DFT results

Task: estimate the HSE06 result for VMo2 (space group I4/mmm).
Answer: density of electronic states g(E) within roughly 0.2 eV on either side of the Fermi level 0.386 states/eV per atom and Fermi-surface average of v_F 8.089 10⁵ m/s

Q: What does MACE-MPA-0 (machine-learned potential) give for LiAg2La3O6 (space group C2/m)?
A: The Voigt–Reuss–Hill shear modulus is 25.75 GPa, the isotropic Young's modulus in the Voigt–Reuss–Hill (VRH) scheme is 70.08 GPa, the Poisson's ratio (Hill) is 0.361, the longitudinal wave speed c_L in a polycrystal is 4.757 km/s, the aggregate shear-wave velocity V_S is 2.221 km/s and the Θ_D (elastic) is 276.6 K.

Task: estimate the HSE06 result for ordered Hf0.5Zr0.5RhP (space group R3m).
Answer: m_e* 0.31 mₑ

Experiment gives unstrained BeO (P63mc) a band gap of 10.6 eV.
Task: estimate the r²SCAN result for BeO (space group P42/mnm) (+2% uniaxial strain along [110]).
Answer: calculated electronic band gap 7.93 eV

Q: What does SevenNet-0 (machine-learned potential) give for V2WRu (space group Fm-3m) (P = 3 GPa)?
A: The lowest optical-branch frequency at the BZ center (negative for an imaginary mode) is 113.9 cm⁻¹.

Task: estimate the GGA-PBEsol result for YCr2Ga2C (space group P4/mmm).
Answer: average volume per atom 14.0 Å3/atom

Q: What does B3LYP give for CsAlSe3 (space group Cc)?
A: The Θ_D (elastic) is 109.7 K.

Q: What does r²SCAN give for LuCuNO (space group P4/mmm)?
A: The lowest optical-branch frequency at the BZ center (negative for an imaginary mode) is 43.87 cm⁻¹.

Task: estimate the GGA-PBEsol result for Sr2IrCd (space group Cm).
Answer: cell length a 7.942 angstrom, b-axis length 4.584 angstrom, unit-cell edge length c 7.975 angstrom, mass density 5.823 g/cm^3, average nearest-neighbor distance ⟨d_NN⟩ 2.948 angstrom and β (conventional cell) 109.5 °

Task: estimate the OFR2 result for TaMo5 (space group Cmmm) (P = 15 GPa).
Answer: average volume per atom 15.0 Å3/atom

Q: What does PET-OMAD-S (machine-learned potential) give for LaRuIrP2 (space group I-4m2)?
A: The average volume per atom is 17.1 Å3/atom.

Experiment gives SnO2 (P42/mnm) a volume of 11.91 Å³/atom (diffraction).
Q: What does LDA give for rutile SnO2 (space group P42/mnm)?
A: The average volume per atom is 11.9 Å3/atom.

Task: estimate the r2SCAN0 result for Sr6Se3TeS2 (space group C2/m) (at the lattice parameters of Ba6Se3TeS2).
Answer: calculated electronic band gap 4.14 eV

Q: What does GGA-PBEsol give for CaMgRh2O2 (space group Fmmm) (remark: doubtful)?
A: The average nearest-neighbor distance ⟨d_NN⟩ is 2.024 angstrom, the cell length a is 7.056 angstrom, the b-axis length is 8.067 angstrom and the mean distance d_avg of the 2 nearest atoms from the O site is 1.963 angstrom.

Q: What does PET-OMat-S (machine-learned potential) give for CsRbLi2Te2 (space group P4mm) (remark: without LO-TO splitting)?
A: The top zone-centre optical mode is 300 cm⁻¹.

Task: estimate the LDA result for CaS2 (space group I4/mcm) (remark: without LO-TO splitting).
Answer: top zone-centre optical mode 485 cm⁻¹